Computed values

At the DFT (PBEsol) level, the (001) surface of NaBiO2 (C2/c) (4.8 Å film) shows an E_vac − E_VBM of 4.82 eV. At the DFT (PBE) level, a (100)-oriented surface of Al2GaPAs2 (Imm2) (slab thickness = 5.9 Å) shows an E_vac − E_VBM of 5.31 eV. According to DFT (PBEsol), a (11-20)-oriented surface of KAsF6 (R-3) (slab thickness = 3.7 Å) has an E_vac − E_VBM of 9.37 eV. At the DFT-LDA level, a (100)-oriented surface of BaBiO2Cl (Cmcm) (slab thickness = 11.6 Å) shows an E_vac − E_VBM of 6.24 eV. At the DFT (PBE) level, a (100)-oriented surface of SiGe (Pmma) (7.9 Å layer with hydrogen surface passivation) shows an E_vac − E_VBM of 4.63 eV. At the DFT (PBEsol) level, an ultrathin sheet of Zr4S4TeSe3 shows an E_vac − E_VBM of 5.53 eV. According to DFT-LDA, a (110)-oriented surface of ZrSnS4 (Imma) (slab thickness = 10.2 Å) has an E_vac − E_VBM of 6.35 eV. At the HSE06 hybrid DFT level, a (110)-oriented surface of YScInN3 (I4mm) (slab thickness = 7.0 Å) shows an E_vac − E_VBM of 4.25 eV. At the rVV10 level, an ultrathin sheet of GeSb2Se2Te2 (R3m) (2L) (remark: doubtful) shows an E_vac − E_VBM of 4.73 eV. According to DFT (PBEsol), a (11-20)-oriented surface of In2GaAlN4 (R3m) (slab thickness = 8.3 Å) has an E_vac − E_VBM of 5.20 eV. According to HSE06 hybrid DFT, a (11-20)-oriented surface of Al2NP (P3m1) (slab thickness = 3.5 Å) has an E_vac − E_VBM of 6.33 eV. According to revPBE, a (0001)-oriented surface of α-Ga2O3 (slab thickness = 6.7 Å) has an E_vac − E_VBM of 7.05 eV. At the RPBE level, a (110)-oriented surface of zinc-blende SnGe (6.6 Å layer with hydrogen surface passivation) shows an E_vac − E_VBM of 4.58 eV. When MoTe2 (P63/mmc) is measured, the ionisation energy is 4.9 eV ((0001) face, photoemission). At the r2SCAN+rVV10 level, a sheet of 2H-MoTe2 (P63/mmc) (3 layers) shows an E_vac − E_VBM of 5.00 eV. According to DFT (PBEsol), the (100) surface of Ge2Si (C2/m) (5.9 Å film, hydrogen-capped) has an E_vac − E_VBM of 4.56 eV. According to DFT (PBE), a (010)-oriented surface of Ta2AsP (Imm2) (slab thickness = 3.4 Å) has an E_vac − E_VBM of 4.81 eV. At the PBE+D3(BJ) level, a (110)-oriented surface of Sn2S3Se (Imm2) (slab thickness = 10.5 Å) shows an E_vac − E_VBM of 5.83 eV. According to DFT-LDA, a (11-20)-oriented surface of InAl2Sb3 (P3m1) (slab thickness = 4.4 Å) has an E_vac − E_VBM of 5.22 eV. According to r2SCAN meta-GGA, an ultrathin sheet of BAs (P-6m2) (3L) has an E_vac − E_VBM of 5.09 eV. According to DFT-LDA, an ultrathin sheet of BiSb3Se6 has an E_vac − E_VBM of 5.72 eV. According to HSE06@PBE, a (010)-oriented surface of hydrophilite (CaCl2) (slab thickness = 12.8 Å) has an E_vac − E_VBM of 8.81 eV. At the DFT-LDA level, an ultrathin sheet of GeBi2Te4 (R-3m) (thickness 1 layer) shows an E_vac − E_VBM of 5.33 eV. At the HSE06@PBE level, a (11-20)-oriented surface of Al2BAs3 (P3m1) (slab thickness = 7.6 Å) shows an E_vac − E_VBM of 5.55 eV. According to DFT-LDA, an ultrathin sheet of In2SeS (R3m) (3L) (remark: doubtful) has an E_vac − E_VBM of 5.82 eV. Experimentally, GeS (orthorhombic (GeS-type, Pnma)) has an ionisation energy of 5.7 eV (photoemission). According to rVV10, an ultrathin sheet of orthorhombic GeS (2L) has an E_vac − E_VBM of 5.12 eV. According to DFT (PBE), a slab model of the (110) surface of AlP (t ≈ 10 Å, outermost P atoms replaced with As) has an E_vac − E_VBM of 5.53 eV. Experiment gives WS2 (R3m) an ionisation energy of 5.74 eV (film, 1 layer). At the vdW-DF2 level, an ultrathin sheet of 2H-WS2 (thickness 1 layer) shows an E_vac − E_VBM of 6.02 eV. At the PBE+D3(BJ) level, the (11-20) surface of GaAlSb2 (R3m) (8.7 Å film) shows an E_vac − E_VBM of 4.67 eV. According to RPBE, the (110) surface of antifluorite Li2Se (Fm-3m) (4.3 Å film) has an E_vac − E_VBM of 4.83 eV. According to DFT (PBE), a sheet of Si2Ge2H (with Br for the outermost H) has an E_vac − E_VBM of 5.35 eV. At the HSE06 hybrid DFT level, a (110)-oriented surface of LiH (Fm-3m) (slab thickness = 5.6 Å) shows an E_vac − E_VBM of 5.15 eV. At the DFT (PBE) level, the (110) surface of BaSrF2Cl2 (Imma) (8.6 Å film) shows an E_vac − E_VBM of 6.47 eV.